{"compound": "tin oxide SnO2", "space_group": "P6222", "method": "DFT (PBE)", "theoretical density [g/cm3]": 3.583, "average nearest-neighbour interatomic distance [Å]": 1.951, "length of lattice vector a [Å]": 6.033, "cell parameter along the c axis [Å]": 6.648, "shortest Sn–X distance (X any atom) [Å]": 1.951, "expt.": "SnO2 (tetragonal, P42/mnm): density 6950 kg/m³ (293 K)"}
{"compound": "PtNiGeSi", "space_group": "Pm", "system": "P = 15 GPa", "method": "DFT (PBE)", "near-Fermi-level density of states (DOS, window half-width ≈ 0.2 eV) [states/eV per atom]": 0.328}
{"compound": "δ-WN", "system": "(0001) in-plane biaxial strain of +3%", "method": "PET-MAD-S 1.6 (machine-learned potential)", "strain energy [meV/atom]": 27.29, "mean in-plane stress σ∥ (positive = tensile) [GPa]": 13.79}
{"compound": "lead tin oxide PbSnO3", "space_group": "Pm-3m", "system": "P = 20 GPa", "method": "r2SCAN meta-GGA", "average volume per atom [A^3/atom]": 12.3, "expt.": "PbSnO3 (Fd-3m) at ambient pressure: volume 15.39 Å³/atom (diffraction)"}
{"compound": "TiMoS2Se2", "space_group": "P3m1", "system": "uniaxial strain ε = -1.5% along [1-100]", "method": "vdW-DF-cx", "remark": "doubtful", "near-Fermi-level density of states (DOS, window half-width ≈ 0.2 eV) [states/eV per atom]": 0.215}
{"compound": "K2Na2OCl2", "space_group": "I4/mmm", "method": "DFT (PBEsol)", "lowest zone-center optical phonon frequency (negative if imaginary) [cm^-1]": -55.44}
{"compound": "SnGeSi2O8", "space_group": "C2", "system": "+1% biaxial strain in the (010) plane", "method": "r2SCAN meta-GGA", "strain energy [meV/atom]": 0.079, "mean in-plane stress σ∥ (positive = tensile) [GPa]": 0.389}
{"compound": "MgSiAs2", "space_group": "Pna21", "method": "DFT (PBEsol)", "lowest zone-center optical phonon frequency (negative if imaginary) [cm^-1]": 56.15, "average ε∞": 10.18, "orientationally averaged refractive index in the long-wavelength limit": 3.190}
{"compound": "WNbSSe3", "space_group": "P3m1", "method": "DFT-LDA", "remark": "doubtful: it includes the strain energy of another functional's geometry", "formation enthalpy [eV/atom]": -0.82}
{"compound": "spinel CoGa2O4", "method": "rSCAN", "magnetic moment per atom [μB/atom]": 0.00}
{"compound": "ordered In0.75Ga0.25Sb", "space_group": "P3m1", "method": "DFT (PBEsol)", "length of lattice vector a [Å]": 4.527, "cell parameter along the c axis [Å]": 14.93, "theoretical density [g/cm3]": 5.648, "average nearest-neighbour interatomic distance [Å]": 2.757, "shortest In–neighbor distance in the first coordination shell [Å]": 2.797, "longest center-to-vertex distance in the In coordination polyhedron [Å]": 2.833}
{"compound": "ordered Sn0.125Ge0.25Si0.625", "space_group": "P3m1", "method": "r2SCAN meta-GGA", "near-Fermi-level density of states (DOS, window half-width ≈ 0.2 eV) [states/eV per atom]": 0.096}
{"compound": "lithium titanium oxide Li2TiO3", "space_group": "C2/c", "method": "r2SCAN meta-GGA", "electron band mass [mₑ]": 1.05}
{"compound": "Li2MnF6", "space_group": "P42/mnm", "method": "r2SCAN meta-GGA", "average volume per atom [A^3/atom]": 10.1, "expt.": "Li2MnF6 (P-3m1): volume 10.44 Å³/atom (diffraction)"}
{"compound": "Fe5Si3", "space_group": "P63/mcm", "method": "r2SCAN meta-GGA", "magnetic moment per atom [μB/atom]": 1.10, "expt.": "saturation moment per atom 0.606 μB (D8_8 (Mn5Si3 type), 0 K)"}
{"compound": "Mn2PtZn", "space_group": "P4mm", "method": "MACE-MPA-0 (machine-learned potential)", "remark": "not the ground state; doubtful: it relaxed to a cell whose proportions differ from the given one's by over 8%; without LO-TO splitting", "top zone-centre optical mode [cm^-1]": 209}
{"compound": "Nb2CN", "space_group": "P-3m1", "system": "(0001) in-plane biaxial strain of -1%", "method": "DFT (PBEsol)", "average volume per atom [A^3/atom]": 10.5}
{"compound": "tungsten sulfide WS2", "space_group": "P63/mmc", "method": "HSE06 hybrid DFT", "calculated electronic band gap [eV]": 1.44, "expt.": "band gap 1.35 eV (indirect, bulk)"}
{"compound": "SiGe", "space_group": "C2/c", "system": "at 2 GPa", "method": "r2SCAN meta-GGA", "harmonic mean of the directional hole effective masses [mₑ]": 0.165}
{"compound": "rubidium lanthanum iridium oxide RbLaIrO4", "space_group": "I4mm", "system": "(100) biaxial strain, ε∥ = +2%, ε⊥ = 0", "method": "MACE-MPA-0 (machine-learned potential)", "strain energy [meV/atom]": 10.49, "mean in-plane stress σ∥ (positive = tensile) [GPa]": 5.318}
{"compound": "WMoSSe3", "space_group": "P3m1", "system": "+1.5% shear strain between [1-100] and [11-20]", "method": "rev-vdW-DF2", "harmonic mean of the directional hole effective masses [mₑ]": 0.923, "strain energy [meV/atom]": 1.062, "shear stress τ [GPa]": 1.145}
{"compound": "CuPt-ordered Ga0.5Al0.5As", "system": "uniaxial strain ε = -3% along [1-100]", "method": "PBE+D3(BJ)", "average volume per atom [A^3/atom]": 22.5}
{"compound": "magnesium phosphide Mg3P2", "space_group": "Pn-3m", "system": "(111) biaxial strain, ε∥ = +1.5%, ε⊥ = 0", "method": "DFT (PBE)", "average nearest-neighbour interatomic distance [Å]": 2.620, "shortest P–neighbor distance in the first coordination shell [Å]": 2.618, "longest center-to-vertex distance in the P coordination polyhedron [Å]": 2.644}
{"compound": "SnSi5Ge6", "space_group": "P-4m2", "method": "HSE06@PBE", "calculated minimum vertical band gap [eV]": 0.855}